DFT results

We ran HSE06 on arsenic replacing boron in copper(I) tetracyanoborate (CuBC₄N₄) (No. 215) (1 of 4 replaced) and found that its calculated maximum bandgap in the neighbourhood of the Fermi energy is 3.880 eV and its calculated highest occupied to lowest unoccupied eigenvalue gap is 3.880 eV.
We ran GGA-PBEsol on phosphorus replacing silicon in Al₂SiSe (No. 122) (1 of 8 replaced) and found that its calculated maximum bandgap in the neighbourhood of the Fermi energy is 1.080 eV and its calculated highest occupied to lowest unoccupied eigenvalue gap is 0.000 eV.
When trigonal potassium hexahydridosilicate is calculated with LDA, the calculated maximum bandgap in the neighbourhood of the Fermi energy is 1.292 eV and the calculated highest occupied to lowest unoccupied eigenvalue gap is 1.292 eV.
We ran GGA-PBEsol on Pt substituting for Ir in Ba4IrO6 (R-3c) (1 in 4) and found that its calculated maximum bandgap in the neighbourhood of the Fermi energy is 1.316 eV and its calculated highest occupied to lowest unoccupied eigenvalue gap is 0.000 eV.
When a neutral S vacancy (site 6 of 7) in Mo4S7Te (Cm) (24-atom cell) is calculated with HSE06+D3(BJ), the calculated maximum bandgap in the neighbourhood of the Fermi energy is 0.775 eV and the calculated highest occupied to lowest unoccupied eigenvalue gap is 0.775 eV.
When bismuth replacing strontium (8-fold site) in strontium orthogermanate (Sr₂GeO₄) (No. 14) (1 of 8 replaced) is calculated with PBEsol+D3(BJ), the calculated maximum bandgap in the neighbourhood of the Fermi energy is 2.276 eV and the calculated highest occupied to lowest unoccupied eigenvalue gap is 0.465 eV.
When a neutral selenium antisite on the magnesium site in MgCdZnSe₃ (No. 8) (36-atom supercell) is calculated with r2SCAN-L, the calculated maximum bandgap in the neighbourhood of the Fermi energy is 1.385 eV and the calculated highest occupied to lowest unoccupied eigenvalue gap is 1.385 eV.
We ran HSE06 on antimony replacing lead (next to 4 S and 2 Te) in Pb₂STe (No. 2) (1 of 16 replaced) and found that its calculated maximum bandgap in the neighbourhood of the Fermi energy is 0.944 eV and its calculated highest occupied to lowest unoccupied eigenvalue gap is 0.000 eV.
We ran HISS on sulfur replacing oxygen (3-fold site) in monoclinic hafnium molybdate (No. 15) (1 of 32 replaced) and found that its calculated maximum bandgap in the neighbourhood of the Fermi energy is 3.335 eV and its calculated highest occupied to lowest unoccupied eigenvalue gap is 3.335 eV.
When Zr2TiGeO8 (P2) is calculated with HSE06, the calculated maximum bandgap in the neighbourhood of the Fermi energy is 4.705 eV and the calculated highest occupied to lowest unoccupied eigenvalue gap is 4.705 eV.
We ran HLE16 on Cu2Al2STe3 (C2) and found that its calculated maximum bandgap in the neighbourhood of the Fermi energy is 1.996 eV and its calculated highest occupied to lowest unoccupied eigenvalue gap is 1.996 eV.
When Ba₂GaSnP (No. 2) is calculated with B1WC (remark: doubtful), the calculated maximum bandgap in the neighbourhood of the Fermi energy is 0.428 eV and the calculated highest occupied to lowest unoccupied eigenvalue gap is 0.428 eV.
When Na₂CuAs (No. 63) is calculated with r²SCAN, the calculated maximum bandgap in the neighbourhood of the Fermi energy is 0.852 eV and the calculated highest occupied to lowest unoccupied eigenvalue gap is 0.852 eV.
When hydrogen replacing oxygen (site 1 of 3) in Bi₂SO₆ (No. 15) (x_H = 2.78%) is calculated with HSE06, the calculated maximum bandgap in the neighbourhood of the Fermi energy is 2.404 eV, the calculated highest occupied to lowest unoccupied eigenvalue gap is 1.540 eV, the total spin moment m_s of the cell is 1 μ_B and the largest on-site spin moment is 0.427 μ_B.
We ran DD-RSH-CAM on neutral interstitial calcium in SrCaGa₄O₈ (No. 44) (28-atom supercell) and found that its calculated maximum bandgap in the neighbourhood of the Fermi energy is 5.807 eV and its calculated highest occupied to lowest unoccupied eigenvalue gap is 5.807 eV.
We ran GGA-PBEsol on selenium replacing oxygen (site 4 of 4) in beta-trilithium tantalate (1 of 16 replaced) and found that its calculated maximum bandgap in the neighbourhood of the Fermi energy is 2.601 eV and its calculated highest occupied to lowest unoccupied eigenvalue gap is 2.601 eV. When undoped Li3TaO4 (C2/c) is measured, the smallest direct gap is 4.85 eV (diffuse reflectance).
We ran HSE06+D3(BJ) on a neutral missing zirconium atom (next to 6 S) in Zr₂Sn₃S₅Se₅ (No. 156) (45-atom supercell) and found that its calculated maximum bandgap in the neighbourhood of the Fermi energy is 0.777 eV and its calculated highest occupied to lowest unoccupied eigenvalue gap is 0.777 eV.
We ran HSE06 on gallium replacing manganese (8-fold site) in La₃Mn₂Sb₃O₁₄ (No. 166) (1 of 4 replaced) (remark: doubtful) and found that its calculated maximum bandgap in the neighbourhood of the Fermi energy is 1.177 eV.
We ran LDA on Cl substituting for S in WSeS (P-6m2) (1 in 8) and found that its calculated maximum bandgap in the neighbourhood of the Fermi energy is 0.497 eV and its calculated highest occupied to lowest unoccupied eigenvalue gap is 0.000 eV. When WSeS (P3m1) is measured, the optical gap is 1.9 eV (film, 1 layer, 0 K, photoluminescence).
When cesium replacing rubidium (5-fold site) in Rb₂SiS₃ (No. 12) (1 of 12 replaced) is calculated with GGA-PBEsol, the calculated maximum bandgap in the neighbourhood of the Fermi energy is 2.751 eV and the calculated highest occupied to lowest unoccupied eigenvalue gap is 2.751 eV.
When Y substituting for La in LaScB2O6 (R-3) (1 in 4) is calculated with HSE06, the calculated maximum bandgap in the neighbourhood of the Fermi energy is 6.587 eV and the calculated highest occupied to lowest unoccupied eigenvalue gap is 6.587 eV.
When CdHgZn₆Se₈ (No. 111) is calculated with PBEsol0, the calculated maximum bandgap in the neighbourhood of the Fermi energy is 2.355 eV and the calculated highest occupied to lowest unoccupied eigenvalue gap is 2.355 eV.
When karrooite (magnesium dititanate) (No. 63) is calculated with HSE06, the calculated maximum bandgap in the neighbourhood of the Fermi energy is 4.482 eV and the calculated highest occupied to lowest unoccupied eigenvalue gap is 4.482 eV. In experiments on it, the band gap is 3.6 eV (298 K).
We ran DD-r2SCANH on nitrogen replacing oxygen in RaPdO₂ (No. 63) (1 of 16 replaced) and found that its calculated maximum bandgap in the neighbourhood of the Fermi energy is 2.282 eV, its calculated highest occupied to lowest unoccupied eigenvalue gap is 2.282 eV, its total spin moment m_s of the cell is 1 μ_B and its largest on-site spin moment is 0.661 μ_B.